DFT results

SevenNet-l3i5 (machine-learned potential) predicts that Ti4PtSi3 (space group #6) (uniaxial strain ∥ [001]: +1.5%) has an average volume per atom of 15.8 Å³ per atom.
DFT (LDA) predicts that Cu has an average volume per atom of 11.1 Å³ per atom. Experimentally, it has a volume of 11.81 Å³/atom (diffraction).
CHGNet 0.3.0 (machine-learned potential) predicts that Ag2Co2AlGaO6 (space group #25) (remark: not the ground state; doubtful: it relaxed to a cell whose proportions differ from the given one's by over 8%) has an average volume per atom of 12.1 Å³ per atom.
DFT-r2SCAN gives InGa5As5Sb (space group #156) (biaxial ε_∥ = +1.2%, (0001) plane) an average volume per atom of 25.2 Å³ per atom.